{"formula": "RhPt2Bi4", "sg": "C2/m", "xc": "HSE06", "density of states within about 0.4 eV of the Fermi level [states/eV per atom]": 0.393}
{"formula": "D019 Fe3Ga", "xc": "rMS-RPBEl", "density of states within about 0.4 eV of the Fermi level [states/eV per atom]": 0.630, "spin polarisation near the Fermi level [%]": -26.69, "largest spin moment on one atom [μB]": 2.308, "experiment": "Fe3Ga (Fm-3m): ordered moment = 1.7 μB (for Fe)"}
{"formula": "Sn3Si5CGe7", "sg": "Cm", "case": "neutral germanium-site vacancy (site 1 of 7), periodic cell with 48 atoms", "xc": "HSEsol", "density of states within about 0.4 eV of the Fermi level [states/eV per atom]": 0.125}
{"formula": "Pt2Si3", "sg": "P63/mmc", "xc": "r2SCAN+SOC", "density of states within about 0.4 eV of the Fermi level [states/eV per atom]": 0.258}
{"formula": "Y3Pd2Zn", "sg": "P4/mmm", "case": "Co substituting for Pd, 1 in 8", "xc": "LDA (VWN)", "density of states within about 0.4 eV of the Fermi level [states/eV per atom]": 0.727}
{"formula": "Hf3ZnO", "sg": "Cmcm", "case": "substitutional indium impurity at the zinc site, 1 in every 6 substituted", "xc": "MVS", "density of states within about 0.4 eV of the Fermi level [states/eV per atom]": 0.456}
{"formula": "LaIrPtGa2", "sg": "Cmme", "case": "substitutional germanium impurity at the gallium site (5-fold site), 1 in every 12 substituted", "xc": "r2SCAN", "density of states within about 0.4 eV of the Fermi level [states/eV per atom]": 0.496}
{"formula": "Co2Ag2Cu", "sg": "R3m", "case": "neutral cobalt-site vacancy (next to 6 Ag and 6 Co), periodic cell with 35 atoms", "xc": "r2SCAN", "density of states within about 0.4 eV of the Fermi level [states/eV per atom]": 0.497, "spin polarisation near the Fermi level [%]": -47.18, "net spin moment of the cell [μB]": 24.69, "largest spin moment on one atom [μB]": 2.019}
{"formula": "Cu3Sn", "sg": "P63/mmc", "case": "substitutional cobalt impurity at the tin site, 1 in every 6 substituted", "xc": "r2SCAN", "density of states within about 0.4 eV of the Fermi level [states/eV per atom]": 0.295, "spin polarisation near the Fermi level [%]": -5.47, "net spin moment of the cell [μB]": 2.034, "largest spin moment on one atom [μB]": 1.955}
{"formula": "Cu3Ag2Al4", "sg": "Imm2", "xc": "r2SCAN", "density of states within about 0.4 eV of the Fermi level [states/eV per atom]": 0.285, "energy of mixing from Cu5Al4 and Ag5Al4 in the I4/mmm structure [meV/atom]": 50.34}
{"formula": "WPd9Zn2", "sg": "P4/mmm", "xc": "vdW-DF-cx", "density of states within about 0.4 eV of the Fermi level [states/eV per atom]": 0.707}
{"formula": "Sc3Pd2In3", "sg": "P-62m", "case": "substitutional zinc impurity at the indium site, 1 in every 9 substituted", "xc": "HISS", "remark": "doubtful: the average over energy may be far from the value at the Fermi level itself, and can even change the other way", "density of states within about 0.4 eV of the Fermi level [states/eV per atom]": 0.444}
{"formula": "HfTiZr2O2", "sg": "Pm", "xc": "HISS+SOC", "density of states within about 0.4 eV of the Fermi level [states/eV per atom]": 0.224, "energy of mixing from HfZrO and TiZrO in the P3m1 structure [meV/atom]": 8.852}
{"formula": "HfPt4Se10", "sg": "P-3m1", "case": "neutral Se interstitial, 45-atom cell", "xc": "r2SCAN+D3(BJ)", "density of states within about 0.4 eV of the Fermi level [states/eV per atom]": 0.189}
{"formula": "Fe2CoPt3Ni2", "sg": "Pmmm", "case": "neutral antisite cobalt on the platinum sublattice (next to 4 Fe, 4 Ni and 4 Pt), periodic cell with 32 atoms", "xc": "PBEsol", "density of states within about 0.4 eV of the Fermi level [states/eV per atom]": 0.812, "spin polarisation near the Fermi level [%]": -38.05, "net spin moment of the cell [μB]": 42.19, "largest spin moment on one atom [μB]": 3.017}
{"formula": "CaYAuSn", "sg": "F-43m", "case": "substitutional zirconium impurity at the calcium site, x_Zr = 12.5%", "xc": "HSE03", "density of states within about 0.4 eV of the Fermi level [states/eV per atom]": 0.386}
{"formula": "MnZnGa2", "sg": "P4/mmm", "case": "substitutional rhenium impurity at the manganese site, 1 in every 8 substituted", "xc": "PBEsol", "density of states within about 0.4 eV of the Fermi level [states/eV per atom]": 0.394, "spin polarisation near the Fermi level [%]": -3.85, "net spin moment of the cell [μB]": 2.178, "largest spin moment on one atom [μB]": 3.017}
{"formula": "VTe5", "case": "substitutional bromine impurity at the tellurium site (6-fold site) in a sheet, 1 in every 30 substituted", "xc": "LDA", "density of states within about 0.4 eV of the Fermi level [states/eV per atom]": 0.448, "spin polarisation near the Fermi level [%]": 49.85, "net spin moment of the cell [μB]": 6.198, "largest spin moment on one atom [μB]": 1.623}
{"formula": "SrAs3", "sg": "C2/m", "xc": "r2SCAN", "density of states within about 0.4 eV of the Fermi level [states/eV per atom]": 0.089}
{"formula": "Sc3Ge4", "sg": "Cmcm", "case": "neutral scandium-site vacancy (7-fold site), periodic cell with 42 atoms", "xc": "r2SCAN", "density of states within about 0.4 eV of the Fermi level [states/eV per atom]": 0.399}
{"formula": "PtTe", "sg": "R-3m", "case": "substitutional tin impurity at the platinum site, x_Sn = 7.14%", "xc": "r2SCAN", "density of states within about 0.4 eV of the Fermi level [states/eV per atom]": 0.443}
{"formula": "Hf3Ge2", "sg": "P4/mbm", "case": "substitutional antimony impurity at the hafnium site (4-fold site), 1 in every 18 substituted", "xc": "r2SCAN+SOC", "density of states within about 0.4 eV of the Fermi level [states/eV per atom]": 0.510}
{"formula": "W2Mo7Pt3", "sg": "Pm", "xc": "rVV10", "density of states within about 0.4 eV of the Fermi level [states/eV per atom]": 0.828}
{"formula": "PtSe2", "sg": "Pa-3", "xc": "r2SCAN", "density of states within about 0.4 eV of the Fermi level [states/eV per atom]": 0.608, "shear modulus (Hill average) [GPa]": 39.45, "Young's modulus (Hill average) [GPa]": 107.0, "elastic constant C11 [GPa]": 176.4, "elastic constant C12 [GPa]": 96.98, "elastic constant C44 [GPa]": 39.26}
{"formula": "Pt2Ni3CuAl6", "sg": "Amm2", "case": "substitutional gold impurity at the platinum site (next to 8 Al, 1 Cu, 1 Ni and 4 Pt), 1 in every 4 substituted", "xc": "HSE06", "density of states within about 0.4 eV of the Fermi level [states/eV per atom]": 0.229}
{"formula": "Sr5Al6", "sg": "P-6m2", "xc": "r2SCAN", "density of states within about 0.4 eV of the Fermi level [states/eV per atom]": 0.568}
{"formula": "Sr5Ga2Bi", "sg": "Fmmm", "case": "Si substituting for Ga, 1 in 8", "xc": "HISS", "density of states within about 0.4 eV of the Fermi level [states/eV per atom]": 0.635}
{"formula": "B2 CoGa", "xc": "r2SCAN", "density of states within about 0.4 eV of the Fermi level [states/eV per atom]": 0.579}
{"formula": "IrGe4", "sg": "P3121", "case": "substitutional tantalum impurity at the germanium site (site 2 of 3), 1 in every 24 substituted", "xc": "HISS", "density of states within about 0.4 eV of the Fermi level [states/eV per atom]": 0.147}
{"formula": "BaBiO3", "sg": "P-1", "xc": "r2SCAN", "density of states within about 0.4 eV of the Fermi level [states/eV per atom]": 0.034}
{"formula": "Sc4Rh2CoZn", "sg": "R-3m", "case": "Ag substituting for Rh, 1 in 8", "xc": "HSE06", "density of states within about 0.4 eV of the Fermi level [states/eV per atom]": 0.403}
{"formula": "YFeCo3B", "sg": "P6/mmm", "case": "O substituting for B, 1 in 6", "xc": "HSE06", "density of states within about 0.4 eV of the Fermi level [states/eV per atom]": 0.234, "spin polarisation near the Fermi level [%]": 10.91, "net spin moment of the cell [μB]": 39.01, "largest spin moment on one atom [μB]": 3.174}